Calculated properties

trigonal TiSi2C3 (space group P3m1), at 5 GPa / evGW0@r2SCAN / theoretical smallest direct gap: 1.990 eV
FrRb3Br4 (space group Cmmm) / TM / mean electron mass: 0.39 electron masses
rhombohedral Y3Se2SF3 (space group R32) / HLE16 / mean electron mass: 0.48 electron masses
Ga2S3 (space group R-3) / r2SCAN+D3(BJ)-ATM+SOC / volume: 18.5 Å³ per atom [experimental value: Ga2S3 (Cc): volume 21.34 Å³/atom (294 K, diffraction)]
CaZn4Se4Te (space group Imm2) / PET-OMat-S (machine-learned potential) / volume: 27.0 Å³ per atom
NbN (space group I41md) / TASK / theoretical smallest direct gap: 0.956 eV
orthorhombic SrSn (space group Cmcm) / HSE06 / density of states within about 0.2 eV of the Fermi level: 0.323 states/eV per atom / mean Fermi velocity: 4.087 10⁵ m/s
cubic Ni8N (space group Fm-3m) / LDA (VWN) / net moment: 0.24 μB per atom
orthorhombic iron monoboride (space group Cmcm), +2.25% shear strain between [100] and [001] / r2SCAN / net moment: 0.96 μB per atom [experimental value: unstrained FeB (Pnma): saturation moment per atom 0.56 μB (extrapolated to 0 K)]
monoclinic Sr4CdHgP2As2 (space group Pm) / MACE-MPA-0 (machine-learned potential) / energy of formation: -0.84 eV per atom
rhombohedral Pd3Se2 (space group R32) / N12 / volume: 18.6 Å³ per atom
orthorhombic CrAlS3 (space group Cmc21), on the lattice of CrAlSe3 / rVV10 / net moment: 0.60 μB per atom
MoRu3Al2 (space group P4/mmm) / PET-OMAD-S (machine-learned potential) / shear modulus (Hill average): 108.9 GPa / Young's modulus (Hill average): 282.3 GPa / elastic constant C11: 326.8 GPa / elastic constant C12: 171.2 GPa / elastic constant C13: 184.1 GPa / elastic constant C33: 342.0 GPa
Cs2TlInBr4 (space group P2/m) / MACE-MPA-0 (machine-learned potential) / bulk modulus: 13 GPa
orthorhombic BaCaV2Ni2Sb4 (space group C222) / r2SCAN+rVV10 / volume: 23.4 Å³ per atom
CuSiSO2 (space group Pmc21), at 4 GPa / PBEsol+D3 (remark: doubtful: the run may have ended in a false, metastable or unconverged electronic or spin state) / net moment: 0.00 μB per atom